Ba1 F1 Na1 S1 (P4/nmm, no. 129), +2.4% uniaxial strain along [001] by RS-DDH -> calculated band gap Eg 5.3 eV
O5 Sr2 Zn3 (Immm, no. 71) by r²SCAN -> volume 13 Å³ per atom
Ag1 In1 Te2 (R3m, no. 160) by LDA -> D(E) averaged from about 0.2 eV below to about 0.2 eV above EF 0.181 states/eV per atom, average vF 3.815 10⁵ m/s, relative total energy (I-42d phase taken as zero) 52.86 meV/atom, GH 10.58 GPa, VRH Young's modulus 29.55 GPa, Poisson's ratio (Voigt–Reuss–Hill average) 0.397
Mg1 Te4 V2 (C2/m, no. 12) by HSE12 -> maximum atom-resolved spin moment 2.278 μB
Ga2 Sb1 (P6_3/mmc, no. 194), +2.4% uniaxial strain along [0001], other dimensions held by GGA-PBEsol (remark: without LO-TO splitting) -> top zone-centre optical mode 144 cm-1
tetragonal Heusler FeRh2Sn by LDA (remark: not the ground state) -> D(E) averaged from about 0.4 eV below to about 0.4 eV above EF 1.300 states/eV per atom, maximum atom-resolved spin moment 2.922 μB
Cl2 Li1 Tl1 (Cmcm, no. 63), +3% biaxial strain in the (010) plane by CHGNet 0.3.0 (machine-learned potential) -> energy difference ΔE with respect to the unstrained lattice 1.854 meV/atom, avg. in-plane stress (+ = tension) 0.339 GPa
C1 Ge2 Sn1 (R3m, no. 160), +2% biaxial strain in the (0001) plane by GGA-PBEsol -> volume 20 Å³ per atom
cubic pyrochlore Ca2Ta2O7 by r²SCAN -> unit cell dimension a 10.43 Å, mass density 6.483 g cm⁻³, nearest-neighbor distance averaged over all atoms 2.051 Å, shortest Ca–neighbor distance in the first coordination shell 2.259 Å, maximum first-shell Ca–neighbour separation r_max 2.259 Å [experiment: a = 10.42 Å (pyrochlore)]
B2 CoHf (Pm-3m, no. 221) by HSE12 -> net magnetization 0.5 μ_B/atom
Co1 Mn4 Mo6 Pd1 (I4/mmm, no. 139), on the lattice of V6Mn4CoPd by r²SCAN (remark: doubtful) -> net magnetization 0.6 μ_B/atom
Co1 Si1 (Pnma, no. 62) by MACE-MPA-0 (machine-learned potential) -> volume 12 Å³ per atom
NiPt3Al8 (Pm-3m) by EAM (force field) (remark: without LO-TO splitting) -> top zone-centre optical mode 312 cm-1
2H-MoTe2, +2.4% shear strain between [11-20] and [0001] by HISS+SOC -> calculated band gap Eg 1.1 eV [experiment: unstrained MoTe2 (2H hexagonal, P63/mmc): band gap = 0.83 eV]
Mo4ZnGaC2 (P-6m2) by PET-MAD-S 1.6 (machine-learned potential) -> formation energy -0.1 eV/atom
Al1 Fe1 Ni1 Ti1 (F-43m, no. 216), +3% biaxial strain in the (001) plane by r²SCAN -> D(E) averaged from about 0.2 eV below to about 0.2 eV above EF 0.375 states/eV per atom, average vF 3.441 10⁵ m/s, spin polarization near EF 82.15 %, maximum atom-resolved spin moment 1.286 μB, energy difference ΔE with respect to the unstrained lattice 19.23 meV/atom, avg. in-plane stress (+ = tension) 8.121 GPa
hexagonal WSi2 (P6222), -1% uniaxial strain along [1-100] by GGA-PBEsol (remark: doubtful: the gap is so narrow that the bands may be crossed or inverted) -> calculated band gap Eg 0.0 eV [experiment: WSi2 (hexagonal, P6222): band gap = 0.4 eV (film, from temperature dependence of resistivity, resistivity versus temperature)]
Fe1 Nb2 V3 (R-3m, no. 166), -1.5% biaxial strain in the (0001) plane by LDA -> D(E) averaged from about 0.2 eV below to about 0.2 eV above EF 1.006 states/eV per atom
C2 Cr2 Sr1 (I4/mmm, no. 139), +1% biaxial strain in the (001) plane, other dimensions held by PET-OMat-S (machine-learned potential) -> min. optical phonon freq. at Γ (imag. as negative) -70.62 cm-1
PtAg2Cu (Cmmm), on the lattice of PtPd2Cu by r²SCAN -> D(E) averaged from about 0.2 eV below to about 0.2 eV above EF 0.306 states/eV per atom, average vF 8.610 10⁵ m/s, polarization-averaged intraband plasma energy 6.942 eV, product of resistivity and electron mean free path, averaged over directions 9.925 10⁻¹⁶ Ω m²
Na3 P1 S4 (Pmn2_1, no. 31) by PET-MAD-S 1.6 (machine-learned potential) -> formation energy -1.0 eV/atom
Ge1 In1 N2 V4 (P-6m2, no. 187) by r²SCAN -> volume 12 Å³ per atom
Co6 Hf1 Sc4 Ta1 (I4/mmm, no. 139) by HSE06 -> formation energy -0.5 eV/atom
Ba4 S1 Se3 (P4/mmm, no. 123) by HSEsol -> calculated band gap Eg 2.7 eV
La1 P1 Rh1 (I4_1md, no. 109) by r2SCAN+rVV10 -> volume 20 Å³ per atom
Hf1 Ni2 Pt1 (P4/mmm, no. 123) by SevenNet-0 (machine-learned potential) -> formation energy -0.7 eV/atom
B1 Co1 (P6_3/mmc, no. 194) by LDA -> min. optical phonon freq. at Γ (imag. as negative) 290.6 cm-1
Y3Si2N3O4 (I-4m2) by GGA-PBEsol -> elastic tensor component C33 282.8 GPa, elastic tensor component C44 157.2 GPa, Poisson's ratio (Voigt–Reuss–Hill average) 0.260, speed of sound (longitudinal, polycrystalline) 8.298 km s⁻¹, speed of sound (shear waves, polycrystal) 4.725 km s⁻¹, Debye temperature derived from elastic moduli 717.1 K
As1 F6 Ni1 Rb1 (P3, no. 143) by CHGNet 0.3.0 (machine-learned potential) (remark: doubtful; without LO-TO splitting) -> top zone-centre optical mode 551 cm-1
omega-Nb (P6/mmm, no. 191) by MS-PBEl -> calculated band gap Eg 0.0 eV [experiment: Nb (phase not stated): band gap = 0 eV (a metal, no gap)]
Cd1 Se2 Zn1 (Pmc2_1, no. 26) by GGA-PBEsol -> min. optical phonon freq. at Γ (imag. as negative) 35.78 cm-1
P1 Rb1 Sn1 (R3m, no. 160) by HSE06 -> calculated band gap Eg 1.3 eV